Computed values

Ga<sub>2</sub>In<sub>4</sub>P<sub>3</sub>As<sub>3</sub> (space group Cm), uniaxial strain ∥ [001]: -1% by PET-OMat-S (machine-learned potential) -> volume 26 Å³ per atom
Si<sub>3</sub>Ge<sub>2</sub>Sn (space group Imm2), (001)-plane biaxial strain: -2.4% by DFT-PBEsol -> volume 22 Å³ per atom
cesium iron sulfide CsFeS<sub>2</sub> (space group Immm) by DFT-PBE -> volume 30 Å³ per atom [experiment: volume 28.79 Å³/atom (diffraction)]
Y2InGaSe6 (space group P-6m2), at 4 GPa by DFT (LDA) -> volume 25 Å³ per atom
Ga<sub>5</sub>As<sub>3</sub>Sb<sub>2</sub> (space group Cm), (001)-plane biaxial strain: -2.4% by MACE-MPA-0 (machine-learned potential) -> volume 25 Å³ per atom
hafnium tin selenide HfSnSe<sub>4</sub> (space group P-3m1), (0001)-plane biaxial strain: -1.6% by MACE-MPA-0+D3(BJ) (machine-learned potential) -> volume 25 Å³ per atom
tantalum oxide Ta<sub>2</sub>O<sub>5</sub> (space group Cmmm), (010)-plane biaxial strain: +2.4% by PET-MAD-S 1.6 (machine-learned potential) -> volume 14 Å³ per atom [experiment: unstrained Ta2O5 (Pmmm): volume 12.73 Å³/atom (diffraction)]
gallium aluminum phosphide GaAlP<sub>2</sub> (space group R3m) by PBE+D3 -> volume 21 Å³ per atom
Ge<sub>6</sub>SeTe<sub>5</sub> (space group Cm), (001)-plane biaxial strain: +1% by PET-OMat-S (machine-learned potential) -> volume 28 Å³ per atom
elpasolite InAgCs<sub>2</sub>Cl<sub>6</sub>, (001)-plane biaxial strain: +3% by DFT-PBEsol -> volume 29 Å³ per atom [experiment: unstrained InAgCs2Cl6 (Fm-3m): volume 28.68 Å³/atom (213 K, diffraction)]
Ba-Ca-Mn-Bi compound BaCaMn<sub>2</sub>Bi<sub>4</sub> (space group P4mm) by DFT-PBEsol (remark: not the ground state) -> volume 28 Å³ per atom
NaLiClBr (space group R3m) by PBE+D3 -> volume 21 Å³ per atom